Computed values

Within LDA, monoclinic Mo2W3Nb2 in #12 is found to have a V/N of 15.7 A^3/atom.
Within PBEsol, tetragonal In4Sc3Y5N12 in #119 is found to have a V/N of 13.0 A^3/atom.
Within PBEsol, Heusler Co2MnSi is found to have a V/N of 10.8 A^3/atom. Measurements on it find a volume of 11.09 Å³/atom (diffraction).
Within PBE+D3(BJ), In3GaTe2Se2 in Cm is found to have a V/N of 31.3 A^3/atom.
Within PBE, monoclinic PbSnGeSi3N8 in #6 is found to have a V/N of 12.9 A^3/atom.
Within MACE-MPA-0 (machine-learned potential), TiTaGeSi3 in C2 is found to have a V/N of 14.8 A^3/atom.
cubic SnNiCuAg in #216 was studied in PBE, where its V/N equals 15.4 A^3/atom.
Within PBE, orthorhombic RuTiO4 in #65 is found to have a V/N of 10.8 A^3/atom.
Mo2S3Se in Pm was studied in rev-vdW-DF2, where its V/N equals 18.4 A^3/atom.
Within PBEsol, rock-salt CaS in Fm-3m is found to have a V/N of 22.4 A^3/atom. As measured, CaS (Fm-3m) has a volume of 23.03 Å³/atom (diffraction).
orthorhombic ordered Sn0.5Si0.5 in #51 was studied in PBE, where its V/N equals 27.5 A^3/atom.
monoclinic ordered Hf0.5Ti0.5Ge0.5Si1.5 in #5 was studied in PBEsol, where its V/N equals 15.2 A^3/atom.
Within PBE, akimotoite (MgSiO3) in R-3 is found to have a V/N of 9.2 A^3/atom. As measured, it has a volume of 8.75 Å³/atom (diffraction).
NbC in P63/mmc was studied in MACE-MPA-0 (machine-learned potential), where its V/N equals 11.3 A^3/atom. As measured, NbC (Fm-3m) has a volume of 11.16 Å³/atom (diffraction).
Within PBEsol, orthorhombic ordered In0.4Al0.6P0.8As0.2 in #44 is found to have a V/N of 22.7 A^3/atom.
LaCI in C2/m was studied in PBE+D3(BJ), where its V/N equals 27.8 A^3/atom.